DFT results

crystal, space group, case, experiment, theory, volume per atom [Å³/atom]
TlPbBr3, Pm-3m, -, -, PET-OMAD-S (machine-learned potential), 39.2
NaBrF, I4/mmm, -, -, WC, 18.9
SnGe3Se3Te, Amm2, -, -, DFT (PBEsol), 24.0
beta-tridymite silicon dioxide, P63/mmc, -, volume 15.23 Å³/atom (diffraction), r2SCAN meta-GGA, 16.9
Bi3RuAl2O9, P-3m1, -, -, r2SCAN meta-GGA, 11.3
TaCo4Al5, P4/mmm, -, -, HSE06 hybrid DFT, 12.2
WNi7, Fm-3m, -, -, MEAM (force field), 11.4
Ag8Al, I4/mmm, -, -, EAM (force field), 17.0
LaMn2SiN, Cmcm, -0.75% uniaxial strain along [100], -, PET-OMat-S (machine-learned potential), 14.7
V4CoNi3Si4, Pmm2, at 4 GPa, -, r2SCAN meta-GGA, 13.1
WMoRu5Ag, Amm2, +2.4% biaxial strain in the (001) plane, -, DFT (PBEsol), 14.5
Ti6PtIn, Pm-3, -, -, MACE-MPA-0 (machine-learned potential), 16.7